First-principles data

PdCo5 (space group P-6m2), +2.4% biaxial strain in the (11-20) plane, other dimensions held by DFT (LDA) → net moment 1.43 μB per atom
SrRuS3 (space group Imma) by DFT-PBEsol → net moment 0.32 μB per atom
CrHfN$_{3}$Nb (space group I4mm, No. 107) by LAK → net moment 0.38 μB per atom
rhombohedral Br$_{3}$Cr by vdW-DF-C09 → net moment 0.75 μB per atom [observed: saturation moment per atom 0.75 μB]
FeNi (space group Pm$\bar{3}$m, No. 221) by DFT-PBE → net moment 1.74 μB per atom [observed: Fe0.5Ni0.5 (alloy, Fm-3m): saturation moment per atom 1.56 μB (single crystal, 300 K, disordered, volume magnetization)]
CoAs (space group Pnma), -1.5% biaxial strain in the (001) plane by PW91 → net moment 0.14 μB per atom
Mn3FeSi2O8 (space group P21) by PBE+U → net moment 0.07 μB per atom
FePd (space group P6$_{3}$/mmc, No. 194), ε$_{biax}$ = +2% in the (0001) plane by DFT (LDA) → net moment 1.58 μB per atom [observed: unstrained FePd (disordered fcc, Fm-3m): saturation moment per atom 1.5 μB (298 K, atomically disordered)]
CoPt (space group Pm$\bar{3}$m, No. 221), keeping the CoFe lattice by revTPSS → net moment 0.99 μB per atom [observed: unstrained CoPt (tetragonal, P4/mmm): saturation moment per atom 1.18 μB (low temperature)]
cubic perovskite SrCoO3 (space group Pm-3m), +1% biaxial strain in the (001) plane by DFT-PBEsol → net moment 0.48 μB per atom [observed: unstrained SrCoO3 (cubic perovskite, Pm-3m): saturation moment per atom 0.5 μB]
O$_{4}$TaV (space group I$\bar{4}$m2, No. 119), spins antiparallel between neighbouring (110) planes by DFT-r2SCAN → net moment 0.00 μB per atom
Au$_{2}$CoCu (space group C2/m, No. 12), +2.25% shear deformation between [100] and [010] by DFT-PBEsol → net moment 0.44 μB per atom
NiAs-type MnSe (space group P63/mmc), +2% biaxial strain in the (0001) plane by DFT-r2SCAN → net moment 0.00 μB per atom
C$_{2}$CrTi (space group P4/mmm, No. 123), keeping the TiNbC$_{2}$ lattice by DFT-PBE → net moment 0.46 μB per atom
monoclinic Cr$_{3}$Se$_{4}$ by DFT-PBE → net moment 1.42 μB per atom
HfO$_{6}$RuSr$_{2}$ (space group C2/m, No. 12), ε$_{biax}$ = +1% in the (001) plane by DFT-PBE → net moment 0.20 μB per atom
CoFe (space group Cmm2, No. 35) by DFT-PBEsol → net moment 2.11 μB per atom [observed: CoFe (ordered CsCl type, Pm-3m): saturation moment per atom 2.5 μB (298 K, atomically ordered, approximate value)]
B2 MnZn (space group Pm$\bar{3}$m, No. 221), ε$_{biax}$ = -1.6% in the (001) plane by PW91 → net moment 0.00 μB per atom
LiNiO2 (space group P4/mmm), -0.75% biaxial strain in the (110) plane by DFT-PBEsol → net moment 0.00 μB per atom
B20 MnSi, -1.6% [111] uniaxial strain by DFT (LDA) (remark: doubtful) → net moment 0.26 μB per atom [observed: unstrained MnSi (cubic B20, P213): saturation moment per atom 0.2 μB (single crystal, SQUID magnetometry)]
CGeMn$_{3}$ (space group Pm$\bar{3}$m, No. 221) by DFT-PBEsol → net moment 0.55 μB per atom
Cr$_{4}$O$_{15}$Sn$_{5}$Zr (space group Cmm2, No. 35) by PBE+U → net moment 0.32 μB per atom
hexagonal close-packed Ni, spins antiparallel between neighbouring (0001) planes by DFT-PBEsol → net moment 0.00 μB per atom [observed: Ni (Fm-3m): saturation moment per atom 0.6 μB (bulk)]
Mn2Fe2Co (space group Cm), +3.6% biaxial strain in the (001) plane, other dimensions held by DFT-r2SCAN (remark: doubtful) → net moment 2.60 μB per atom
CaFe2Ge2O8 (space group P-3) by PBE+U → net moment 0.00 μB per atom
Cr$_{2}$I$_{2}$OS (space group Pmm2, No. 25), under an applied pressure of 2 GPa by DFT-r2SCAN → net moment 1.00 μB per atom
FeNiP$_{6}$ (space group C2/m, No. 12) by DFT-PBE → net moment 0.00 μB per atom
Ba$_{2}$FeNbO$_{6}$ (space group P4/mmm, No. 123) by DFT-r2SCAN (remark: not the ground state) → net moment 0.47 μB per atom
Fe$_{13}$Ni$_{3}$ (space group P4/mmm, No. 123) by WC → net moment 2.18 μB per atom
cubic F$_{3}$KMn by DFT-HSE06 → net moment 0.00 μB per atom
F$_{4}$MnNa (space group P2$_{1}$/c, No. 14), (001)-plane biaxial strain: +3%, cell clamped out of plane by DFT-PBE → net moment 0.67 μB per atom
ordered Ta$_{0.5}$Nb$_{0.5}$Co$_{2}$ (space group R$\bar{3}$m, No. 166), ε$_{biax}$ = +1.5% in the (0001) plane by AM05 → net moment 0.14 μB per atom